Calculated properties

Mn2Fe3Al3 in Cmmm
functional: DFT (r2SCAN)
magnetic moment per atom: 1.58 μB/atom

TiSc5N6 in C2/m, no. 12
functional: DFT (r2SCAN)
magnetic moment per atom: 0.00 μB/atom

ScSbTe3 in R3m, no. 160, temperature: 600, bands: hse06, carriers: holes, doping: 19
functional: strained cells' stresses (r²SCAN+rVV10)
P-wave modulus M as provided to AMSET: 62 GPa

TiGeSi in Cmcm, no. 63
functional: phonons alone in r²SCAN, at 300 K
r2SCAN electron mean free path at 300 K, including any spin-orbit correction: 13.4 nm
ρph(300 K) from r2SCAN with any SOC correction: 20.49 μΩ cm

TaOCl3 in P42/mnm, no. 136
functional: hybrid DFT (HSE06)
theoretical Eg (direct): 4.41 eV

BONH2 in P21/c, no. 14
functional: DFT (r2SCAN)
compression modulus: 17 GPa

YBiO3 in P4/nmm
functional: r²SCAN+rVV10
theoretical Eg (direct): 0.65 eV
expt.: YBiO3 (defective fluorite-type cubic, Fm-3m): smallest direct gap = 3.6 eV (film, spectroscopic ellipsometry and optical transmission)

Al3Ge2As3 in R3m
functional: DFT (r2SCAN)
formation energy from the elements: -0.43 eV atom⁻¹

W2Zn3Pb3O12 in Ia-3d, no. 230, temperature: 300
functional: r²SCAN+U
largest principal value of the r2SCAN+U BTE lattice thermal conductivity tensor at 300 K: 1.09 W/m·K
r2SCAN+U BTE mean phonon thermal conductivity at 300 K neglecting phonon-isotope scattering: 1.10 W/m·K
four-phonon contribution to the total scattering rate of heat-carrying phonons at 300 K (BTE, r2SCAN+U): 21.7 %
r2SCAN+U BTE phonon MFP at 50% thermal conductivity accumulation at 300 K: 1.2 nm
a-axis lattice thermal conductivity κ_lat at 300 K (r2SCAN+U, phonon BTE): 1.09 W/m·K
b-axis κL at 300 K from the phonon BTE with r2SCAN+U: 1.09 W/m·K

AgNbO3 in R3c
functional: hybrid DFT (HSE06)
theoretical Eg (direct): 3.77 eV
theoretical band gap with SOC: 3.62 eV
ρ: 6.72 g cm⁻³
energy above the convex hull of competing phases: 42 meV/atom
expt.: AgNbO3 (Pbcm): optical gap = 2.8 eV (roughly, at an unstated temperature, by optical absorption, on a polycrystal), band gap = 2.8 eV (polycrystal, UV-vis absorption); AgNbO3 (perovskite type): density = 6.782 g/cm³ (X-ray cell volume)

In2SbSe2 in C2/m
functional: r²SCAN+rVV10
ρ: 5.98 g cm⁻³
energy above the convex hull of competing phases: 13 meV/atom
cohesive energy: 3.22 eV atom⁻¹

BeAl3 in Pm-3m, (210) surface
functional: DFT-PBEsol
workfunction: 4.28 eV